{"formula": "defect chalcopyrite CdGa2Te4", "case": "start: r²SCAN", "xc": "G0W0 from r2SCAN", "least direct gap by G0W0 from r2SCAN [eV]": 2.28, "excess of the least direct gap over the band gap by G0W0 from r2SCAN [eV]": 0.00}
{"formula": "NaAlP2S6", "sg": "P-31c, trigonal", "case": "start: r²SCAN", "xc": "G0W0 from r2SCAN", "least direct gap by G0W0 from r2SCAN [eV]": 4.55, "excess of the least direct gap over the band gap by G0W0 from r2SCAN [eV]": 0.34}
{"formula": "BeCdGe2As4", "sg": "I-4, tetragonal", "case": "start: r²SCAN", "xc": "G0W0 from r2SCAN", "least direct gap by G0W0 from r2SCAN [eV]": 1.18, "excess of the least direct gap over the band gap by G0W0 from r2SCAN [eV]": 0.03}
{"formula": "beta-TaON", "sg": "P21/c, monoclinic", "case": "start: r²SCAN", "xc": "G0W0 from r2SCAN", "least direct gap by G0W0 from r2SCAN [eV]": 3.27, "excess of the least direct gap over the band gap by G0W0 from r2SCAN [eV]": 0.19, "experiment": "smallest direct gap = 2.67 eV (powder, optical)"}
{"formula": "AgGaSnSe4", "sg": "I-4, tetragonal", "case": "start: r²SCAN", "xc": "G0W0 from r2SCAN", "least direct gap by G0W0 from r2SCAN [eV]": 2.01, "excess of the least direct gap over the band gap by G0W0 from r2SCAN [eV]": 0.00}
{"formula": "CdAlSbTe", "sg": "Pmn21, orthorhombic", "case": "start: r²SCAN", "xc": "G0W0 from r2SCAN", "least direct gap by G0W0 from r2SCAN [eV]": 2.13, "excess of the least direct gap over the band gap by G0W0 from r2SCAN [eV]": 0.00}
{"formula": "AsHS2", "sg": "Pna21, orthorhombic", "case": "start: r²SCAN", "xc": "G0W0 from r2SCAN", "least direct gap by G0W0 from r2SCAN [eV]": 4.21, "excess of the least direct gap over the band gap by G0W0 from r2SCAN [eV]": 0.14}
{"formula": "CdZn2Te3", "sg": "Cc, monoclinic", "case": "start: r²SCAN", "xc": "G0W0 from r2SCAN", "least direct gap by G0W0 from r2SCAN [eV]": 2.31, "excess of the least direct gap over the band gap by G0W0 from r2SCAN [eV]": 0.00}